Simulation summary

Task: estimate the DFT (r2SCAN) result for Ba$_2$Zn$_4$AlGe$_3$ (space group P$\bar{4}$m2).
Answer: computed energy band gap 0.00 eV

Task: estimate the r2SCAN+rVV10 result for C$_6$H$_5$NO$_5$S (space group P$\bar{1}$).
Answer: computed energy band gap 3.58 eV

Task: estimate the r2SCAN+U result for monoclinic KNiGa₂(PO₄)₃·2H₂O (space group C2/c, #15).
Answer: computed energy band gap 4.67 eV

Task: estimate the r2SCAN+U result for Mn$_2$VO$_4$(OH) (space group Pnma).
Answer: computed energy band gap 1.81 eV

Q: What does hybrid DFT (HSE06) give for K$_3$Cm(AsO$_4$)$_2$ (space group P2$_1$/m)?
A: The computed energy band gap is 5.60 eV.

Task: estimate the hybrid DFT (HSE06) result for MgZn$_2$IrO$_6$ (space group R3).
Answer: computed energy band gap 1.57 eV

Task: estimate the hybrid DFT (HSE06) result for monoclinic BaBiO3 (space group C2/m).
Answer: computed energy band gap 0.68 eV

Q: What does hybrid DFT (HSE06) give for C4H13NO6P2Zn (space group P-1)?
A: The computed energy band gap is 6.91 eV.

Q: What does hybrid DFT (HSE06) give for Rb$_2$Li$_3$GaO$_4$ (space group Ibam)?
A: The computed energy band gap is 5.32 eV.

Task: estimate the hybrid DFT (HSE06) result for TlCu2InS4 (space group I-4).
Answer: computed energy band gap 0.48 eV

Q: What does hybrid DFT (HSE06) give for Ba$_4$ZnNb$_3$O$_{12}$ (space group Im$\bar{3}$m)?
A: The computed energy band gap is 0.00 eV.

Task: estimate the hybrid DFT (HSE06) result for AcTeCl (space group Pnma).
Answer: computed energy band gap 1.94 eV

Q: What does hybrid DFT (HSE06) give for CaRu$_3$O$_{12}$ (space group R3c)?
A: The computed energy band gap is 0.00 eV.

Task: estimate the hybrid DFT (HSE06) result for FeZr$_4$S$_8$ (space group C2/m).
Answer: computed energy band gap 0.00 eV

Task: estimate the DFT (r2SCAN) result for Y3Mg3Pt2Ag (space group P-62m).
Answer: computed energy band gap 0.00 eV

Task: estimate the hybrid DFT (HSE06) result for La4Co3FeO12 (space group P-1).
Answer: computed energy band gap 2.33 eV

Task: estimate the hybrid DFT (HSE06) result for Rb2PbCl2F4 (space group I4/mmm).
Answer: computed energy band gap 4.40 eV

Task: estimate the hybrid DFT (HSE06) result for Ba$_2$ThS$_6$ (space group P4$_2$/nmc).
Answer: computed energy band gap 2.28 eV
As measured, it has a band gap of 2.46 eV (optical measurement).

Q: What does DFT (r2SCAN) give for RbMnPaN$_3$ (space group P2$_1$/m)?
A: The computed energy band gap is 1.33 eV.

Q: What does r2SCAN+rVV10 give for Rb$_3$Ag$_2$Br$_7$ (space group I4/mmm)?
A: The computed energy band gap is 0.00 eV.

Task: estimate the hybrid DFT (HSE06) result for C$_2$O$_5$F$_2$ (space group P4$_1$2$_1$2).
Answer: computed energy band gap 7.20 eV

Task: estimate the hybrid DFT (HSE06) result for NaSr2InBr6 (space group R3).
Answer: computed energy band gap 4.10 eV

Q: What does DFT (r2SCAN) give for Ta$_4$Nb$_2$Mo (space group P$\bar{1}$)?
A: The computed energy band gap is 0.00 eV.

Q: What does hybrid DFT (HSE06) give for InGaSn (space group I4mm)?
A: The computed energy band gap is 0.00 eV.

Q: What does hybrid DFT (HSE06) give for Na$_4$Sc$_3$NpS$_8$ (space group R$\bar{3}$m)?
A: The computed energy band gap is 1.42 eV.

Task: estimate the r2SCAN+rVV10 result for CsRbGeS$_3$ (space group C2/m).
Answer: computed energy band gap 2.68 eV

Q: What does hybrid DFT (HSE06) give for K$_3$Ca$_2$VF$_9$ (space group P$\bar{3}$m1)?
A: The computed energy band gap is 2.90 eV.

Q: What does hybrid DFT (HSE06) give for Au$_8$Sn$_2$Si (space group C2/m)?
A: The computed energy band gap is 0.00 eV.

Q: What does hybrid DFT (HSE06) give for CsMn(SCN)$_3$ (space group P2$_1$/c)?
A: The computed energy band gap is 4.24 eV.

Q: What does r2SCAN+rVV10 give for LiSbPo2 (space group C2/c)?
A: The computed energy band gap is 0.00 eV.

Q: What does DFT (r2SCAN) give for Sr$_3$Mg$_3$Ag$_2$ (space group Pnma)?
A: The computed energy band gap is 0.00 eV.

Task: estimate the hybrid DFT (HSE06) result for Tl$_2$PtAs$_2$S$_6$ (space group P$\bar{3}$).
Answer: computed energy band gap 1.51 eV